Simulation summary

r2SCAN+rVV10 predicts that KEuBr3 [R-3] has a calculated band gap of 1.25 eV.

r2SCAN+rVV10 gives RbAtF [I4/mmm] a calculated band gap of 1.03 eV.

HSE06 predicts that BaBi2S4 [P-6] has a calculated band gap of 1.84 eV.

HSE06 predicts that barium titanium selenide (BaTiSe3) [Cmc21] has a calculated band gap of 0.05 eV. Experiment gives BaTiSe3 (P31c) a band gap of 0.2 eV (lowest absorption edge in polarised infrared transmission).

r²SCAN gives Sc2NbCo5B2 [P4/mbm] a calculated band gap of 0.00 eV.

HSE06 gives Ru3IrO8 [Immm] a calculated band gap of 0.21 eV.

HSE06 gives Li2Sc2ZrS6 [C2/m] a calculated band gap of 2.22 eV.

r2SCAN+rVV10 gives Rb3Ce2YSe6 [C2/m] a calculated band gap of 1.03 eV.

r²SCAN gives WPdPt2 [P4/mmm] a calculated band gap of 0.00 eV.

HSE06 predicts that ScCo2AlC [Cmcm] has a calculated band gap of 0.00 eV.

HSE06 predicts that stannite-type copper zinc germanium selenide has a calculated band gap of 0.81 eV. Experimentally, Cu2ZnGeSe4 (phase not stated) has a band gap of 1.6 eV (direct).

HSE06 gives KNaSnS3 [Cmcm] a calculated band gap of 1.92 eV.

r²SCAN gives Hf2Fe2Co5 [Fmmm] a calculated band gap of 0.00 eV.

HSE06 predicts that AuAsOSe [P21] has a calculated band gap of 2.55 eV.

HSE06 predicts that β-NaFeO2-type lithium thioindate has a calculated band gap of 3.32 eV. Experiment gives LiInS2 (Pna21) a band gap of 3.57 eV (298 K).

HSE06 predicts that Sr2MgSn [Fm-3m] has a calculated band gap of 0.00 eV.

r2SCAN+U predicts that spinel cobalt ferrite has a calculated band gap of 0.94 eV.

r²SCAN predicts that Sc4Co [I4/m] has a calculated band gap of 0.00 eV.

HSE06 gives Cs2Mn3S4 [Ibam] a calculated band gap of 3.41 eV.

r²SCAN predicts that Sr3InGa [Cmcm] has a calculated band gap of 0.00 eV.

HSE06 gives ZrTi4Te8 [R-3m] a calculated band gap of 0.00 eV.

r²SCAN gives V6NS2 [C2/m] a calculated band gap of 0.00 eV.

HSE06 predicts that Sr5H(PO4)3 [P63/m] has a calculated band gap of 5.73 eV.

HSE06 gives Prussian blue analogue CsMnCr(CN)6 a calculated band gap of 3.14 eV.